Simulation summary

At the PET-OMat-S (machine-learned potential) level, MgZn2Ge3 in Cmmm (remark: doubtful: it relaxed to a cell whose proportions differ from the given one's by over 8%) shows a volume per atom of 18.4 Å³/atom. At the MACE-MPA-0 (machine-learned potential) level, chalcopyrite silver gallium selenide (at 1.5 GPa) shows a min. optical phonon freq. at Γ (imag. as negative) of 21.84 1/cm. At the r2SCAN level, InGa3NAs3 in Pm, monoclinic (+3% biaxial strain in the (010) plane) shows an electronic density of states near the Fermi level (within about 0.2 eV) of 0.056 states/eV per atom, a strain-induced change in total energy of 19.94 meV/atom and an average in-plane stress (tensile positive) of 4.912 GPa. At the rev-vdW-DF2 level, ordered PbCdS0.5Se1.5 in Pm, monoclinic shows a volume per atom of 26.1 Å³/atom. According to PET-OMat-S (machine-learned potential), ZnAlPTe in R3m, rhombohedral has a min. optical phonon freq. at Γ (imag. as negative) of 61.89 1/cm, an average lattice thermal conductivity at 300 K of 16.15 W/(m K), a 300 K lattice thermal conductivity (LTC) transverse to the c axis of 17.69 W/(m K), a c-axis component of the lattice thermal conductivity tensor at 300 K of 13.06 W/(m K) and a mean phonon thermal conductivity κph at 300 K, excluding phonon-isotope scattering of 16.98 W/(m K). At the r2SCAN+rVV10 level, Ba2OsBiO6 in R-3, rhombohedral (at 1.5 GPa) (remark: not the ground state) shows a largest local magnetic moment (spin contribution) of 1.615 μ_B. According to SCAN+rVV10, Cd3Mg3S5Te in P3m1, trigonal has an E_form of -1.14 eV per atom. According to r2SCAN, In2TeSSe in Cc, monoclinic has a nearest-neighbor distance averaged over all atoms of 2.572 angstrom, a cell parameter a of 11.07 angstrom, a b lattice parameter of 10.53 angstrom, a c lattice constant of 7.812 angstrom, an angle β between the conventional lattice vectors a and c of 129.0 degrees and a mean distance between the indium site and the 4 closest atoms of 2.648 angstrom. At the r2SCAN level, Pd2AuGaSn in P3m1, trigonal shows a computed VBM–CBM gap of 0.00 eV. At the r2SCAN level, ordered RuGa0.5Al0.5 in P4/mmm, tetragonal (on the lattice of Co2GaAl) shows a basal-plane ρλ of 5.397 10⁻¹⁶ Ω m² and a bulk resistivity × MFP, c direction of 5.435 10⁻¹⁶ Ω m². At the PET-OMat-S+D3(BJ) (machine-learned potential) level, 4H-gallium selenide (+2% uniaxial strain along [1-100]) shows a volume per atom of 24.8 Å³/atom. Experimentally, unstrained GaSe (P63mc) has a volume of 24.41 Å³/atom (diffraction). At the LDA level, BiSbSSe2 in P3m1, trigonal shows a shear modulus (VRH average) of 16.65 GPa, a Hill-averaged Young's modulus of 43.74 GPa, an elastic tensor component C11 of 90.17 GPa, an elastic tensor component C12 of 30.00 GPa and an elastic tensor component C13 of 21.70 GPa.